Simulation summary

Q: What does PET-OMat-S (machine-learned potential) give for CoNiSi2 in Pmc2_1, orthorhombic (under biaxial strain of +1% in the (001) plane)?
A: The volume is 12.0 Å³/atom.

Task: estimate the optB88-vdW result for BaAg2As2 in I4/mmm, tetragonal (-0.8% strain applied along the [001] axis).
Answer: volume 23.8 Å³/atom
In the lab, unstrained BaAg2As2 (I4/mmm) shows a volume of 23.02 Å³/atom (295 K, diffraction).

Task: estimate the GAM result for Zr2ZnAl in Pmmm, orthorhombic.
Answer: volume 19.0 Å³/atom

Task: estimate the r²SCAN+rVV10 result for Mn3Al in P6_3/mmc, hexagonal (remark: not the ground state; doubtful).
Answer: volume 14.1 Å³/atom

Q: What does PBEsol give for Ge3Hg3Se5Te in C2/m, monoclinic?
A: The volume is 22.9 Å³/atom.

Task: estimate the r²SCAN+D3(BJ)-ATM result for Zr5NbC5 in C2/m, monoclinic (-0.75% strain applied along the [001] axis).
Answer: volume 13.7 Å³/atom

Task: estimate the PBEsol result for CaLaMn4As4 in P4/mmm, tetragonal.
Answer: volume 17.3 Å³/atom

Task: estimate the LDA result for LaCo in P6_3/mmc, hexagonal (under biaxial strain of +1% in the (0001) plane).
Answer: volume 21.0 Å³/atom

Q: What does HSE06+D3 give for C14H14N4O4 in P-1, triclinic (external pressure of 2 GPa)?
A: The volume is 8.5 Å³/atom.
In experiments on C14H14N4O4 (P-1) at ambient pressure, the volume is 9.93 Å³/atom (298 K, diffraction).

Q: What does rigid-ion Morse (force field) give for quartz-type germanium dioxide (+0.75% strain applied along the [1-100] axis)?
A: The volume is 16.8 Å³/atom.
In experiments on unstrained GeO2 (P3221), the volume is 13.53 Å³/atom (diffraction).

Task: estimate the PET-OMat-S (machine-learned potential) result for FeRhCu2 in P4/mmm.
Answer: volume 12.6 Å³/atom

Q: What does MACE-MPA-0 (machine-learned potential) give for RbZn4As3 in P4/mmm, tetragonal?
A: The volume is 23.5 Å³/atom.
As measured, it has a volume of 22.52 Å³/atom (200 K, diffraction).

Q: What does PBEsol give for ZrIrAs in P4/nmm?
A: The volume is 19.7 Å³/atom.

Q: What does MACE-MPA-0 (machine-learned potential) give for NiCoSi4 in R-3m, rhombohedral?
A: The volume is 13.2 Å³/atom.

Q: What does PBEsol give for Al4NP2As in Pm, monoclinic?
A: The volume is 17.9 Å³/atom.

Q: What does HSE06+D3 give for ScSb3Se4TeS in Pm, monoclinic (external pressure of 4.5 GPa)?
A: The volume is 24.5 Å³/atom.

Task: estimate the PBEsol result for K2SI3Br3 in Fmm2, orthorhombic.
Answer: volume 33.4 Å³/atom

Q: What does OFR2 give for Pt2ZnSn4 in R-3m, rhombohedral?
A: The volume is 21.4 Å³/atom.

Task: estimate the r2SCAN result for RbNaBi2Ti4O12 in Amm2, orthorhombic.
Answer: volume 13.2 Å³/atom

Q: What does MACE-MPA-0 (machine-learned potential) give for NiCo6Ag in P4/mmm, tetragonal (external pressure of 6 GPa)?
A: The volume is 11.5 Å³/atom.

Task: estimate the r2SCAN result for K4Ca4AsP3 in P-1, triclinic.
Answer: volume 31.9 Å³/atom

Task: estimate the r2SCAN result for Na6CdSn2 in C2/m, monoclinic (external pressure of 2 GPa).
Answer: volume 26.2 Å³/atom

Q: What does r2SCAN give for CuHg2GaSe3S in Cc, monoclinic?
A: The volume is 24.5 Å³/atom.

Q: What does rev-vdW-DF2 give for SrCaBi4O8 in Cm, monoclinic?
A: The volume is 17.7 Å³/atom.